Simulation summary

Within DFT-PBEsol, Co5Ir2Ni (C2/m) (uniaxial strain ε = +1.6% along [100]) is found to have a net magnetization of 1.12 μB per atom.
Within DFT-r2SCAN, Ga3LuO6 (Cm) (remark: doubtful: it includes the strain energy of another functional's geometry) is found to have a formation energy per atom of -2.50 eV per atom.
MoTaW2 (C2/m) (ordering with C2/m symmetry, 44% of pairs unlike) was studied in DFT-r2SCAN, where its lattice parameter a equals 5.509 Å, its b-axis length equals 9.054 Å, its c equals 2.778 Å, its calculated density equals 16.39 g/cm^3 and its average nearest-neighbor distance equals 2.755 Å.
Ga4Zn (Ccce) was studied in PET-OMat-S (machine-learned potential), where its bulk modulus B0 equals 49 GPa.
Within DFT-PBEsol, Ag3I4Na (P-43m) (+1.5% biaxial strain parallel to (001)) is found to have an atomic volume of 36.1 Å³ per atom.
rhombohedral germanium selenide (R3m) (at 2 gigapascals) was studied in DFT-PBE, where its enthalpy difference with respect to the B1 phase equals -9.200 meV per atom.
Within rev-vdW-DF2, GaInO6Sc2 (P-3m1) (remark: doubtful: it includes the strain energy of another functional's geometry) is found to have a formation energy per atom of -2.65 eV per atom.
Within GW (G0W0@PBE), GeI3Tl (R3m) (uniaxial strain ε = -0.8% along [0001]) is found to have a calculated bandgap energy of 1.38 eV.
C8GeSi7 (R3m) (uniaxial strain ε = -3% along [0001]) was studied in DFT-PBE, where its effective mass of electrons equals 0.42 m_e.
Within DFT-PBEsol, TiZn2 (P6_3/mmc) is found to have an average DOS within approximately ±0.4 eV of the Fermi level of 1.133 states/eV per atom and a maximum local spin moment of 0.001 μB.
Within DFT-PBEsol, Co3MoPt3Ti (P-4m2) is found to have a calculated density of 14.33 g/cm^3, an average nearest-neighbor distance of 2.607 Å, a lattice parameter a of 3.737 Å, a c of 7.518 Å and an average Pt-site bond length (12 nearest neighbors) of 2.653 Å.
C2GaNb (R3m) was studied in MACE-MPA-0 (machine-learned potential), where its atomic volume equals 13.5 Å³ per atom.
Within GW (G0W0@PBE), cubic barium zirconate (Pm-3m) is found to have a calculated bandgap energy of 4.57 eV. As measured, it has a band gap of 4.93 eV (powder, diffuse reflectance).
Cd2KO3Rb (R-3m) was studied in DFT-r2SCAN, where its formation energy per atom equals -0.87 eV per atom.
Within HSE03, PtS2Se2Sn (C2/m) is found to have a calculated bandgap energy of 0.88 eV.
Within WC, MnNiP (P-62m) is found to have an average DOS within approximately ±0.2 eV of the Fermi level of 0.640 states/eV per atom, a spin polarisation in the vicinity of the Fermi level of -59.31 % and a maximum local spin moment of 2.372 μB.
Within rigid-ion Morse (force field), GeO8SiZn4 (I-4) (uniaxial strain ε = -0.75% along [001]) is found to have a strain energy per atom of 0.138 meV per atom and an applied uniaxial stress (σ > 0 for tension) of -0.499 GPa.
Within DFT-PBEsol, antifluorite magnesium stannide (Fm-3m) (using the Mg2Pb cell parameters) is found to have an average nearest-neighbor distance of 2.957 Å and an average Sn-site bond length (8 nearest neighbors) of 2.957 Å.
Within MS2, Cu3NaRu2S6 (C2/m) is found to have an average DOS within approximately ±0.4 eV of the Fermi level of 0.479 states/eV per atom.
Within DFT-r2SCAN, Zr3Sc (Pm-3m) is found to have an avg. Fermi velocity vF of 3.113 10⁵ m/s.
Within DFT-PBEsol, gallium phosphide (R-3m) (+1% biaxial strain parallel to (11-20)) (remark: without LO-TO splitting) is found to have a highest Γ-point phonon frequency of 448 1/cm. When unstrained GaP (zinc blende, F-43m) is measured, the highest zone-centre phonon is 367.3 cm⁻¹ (300 K, Raman scattering).
Ti2Ru4PtAl3 (R3m) (+3% uniaxial strain along [0001], other dimensions held) was studied in DFT-PBEsol, where its average DOS within approximately ±0.2 eV of the Fermi level equals 0.362 states/eV per atom.
Within DFT-r2SCAN, Mg4O7Zn3 (R-3m) (+1.2% biaxial strain parallel to (0001)) is found to have an effective mass of electrons of 0.38 m_e.
C2N3Nb3Zr2 (Cm) (+4.5% strain along the [100] axis, no transverse cell relaxation) was studied in DFT-PBE, where its density of states at the Fermi level equals 0.360 states/eV per atom.